ScGaAlN3 (space group I4mm) by WC (remark: doubtful) → electron effective mass 0.25 mₑ
cuprite cuprous oxide, -1.5% isotropic strain within the (001) plane by LDA (VWN) → electron effective mass 0.94 mₑ; vs experimental value: unstrained Cu2O (cuprite, Pn-3m): electron mass = 1 m_e (single crystal, 1.2 K, magneto-absorption up to 32 T with exciton level fit)
w-aluminum nitride, -2% isotropic strain within the (0001) plane by r2SCAN+rVV10 → electron effective mass 0.32 mₑ
HfSiS4 (space group I41/amd) by DFT-PBE → electron effective mass 0.36 mₑ
cubic strontium fluoride, -1.5% isotropic strain within the (110) plane by DFT-PBEsol → electron effective mass 0.51 mₑ
BAlP2 (space group P-4m2) by DFT (LDA) → electron effective mass 0.45 mₑ
ordered Mg0.5Zn0.5O (space group P-6m2), -2% isotropic strain within the (0001) plane by optB88-vdW → electron effective mass 0.25 mₑ
ordered CuAl0.5In0.5Te2 (space group I-4) by DFT-PBEsol → electron effective mass 0.06 mₑ
NaNCO (space group R3m) by mBJ → electron effective mass 0.70 mₑ
lanthanum yttrium oxide (space group P3m1), under 1.5 GPa by DFT-PBEsol → electron effective mass 0.97 mₑ
Ga2AlP3 (space group I-4m2) by PBE+D3(BJ) (remark: doubtful) → electron effective mass 0.34 mₑ
ZnSiN2 (space group P3m1), +2% biaxial strain in the (0001) plane by DFT-PBEsol → electron effective mass 0.21 mₑ
3C-silicon carbide, under 3 GPa by GLLB-SC → electron effective mass 0.30 mₑ; vs experimental value: SiC (zincblende, F-43m) at ambient pressure: electron mass = 0.31 m_e
MgZn3S4 (space group I-42m) by DFT-PBEsol → electron effective mass 0.19 mₑ
KSnP (space group P63mc) by DFT-PBEsol (remark: doubtful) → electron effective mass 0.31 mₑ
antifluorite Na2Se (space group Fm-3m), at 1 GPa by DFT-PBEsol → electron effective mass 0.23 mₑ
ordered CdS0.5Se0.5 (space group P-4m2) by WC → electron effective mass 0.07 mₑ
K2PdBr4 (space group P4/mmm), +2% uniaxial strain along [001] by SCAN → electron effective mass 0.78 mₑ
B3 beryllium sulfide by r2SCAN+D3(BJ) → electron effective mass 0.36 mₑ
ordered AlP0.5Sb0.5 (space group P-4m2), +1.5% strain applied along the [001] axis by LAK → electron effective mass 0.29 mₑ
ordered Ga0.5Al0.5P (space group P-4m2) by DFT-PBEsol (remark: doubtful) → electron effective mass 0.41 mₑ
Ca2PBr (space group R-3m) by WC → electron effective mass 0.45 mₑ
BaO (space group Fm-3m), on the lattice of SrO by DFT-PBE → electron effective mass 0.45 mₑ; vs experimental value: unstrained BaO (phase not stated): electron mass = 0.86 m_e (500 to 700 K, polaron, Hall mobility)
magnesium metagermanate ilmenite by DFT-PBEsol → electron effective mass 0.33 mₑ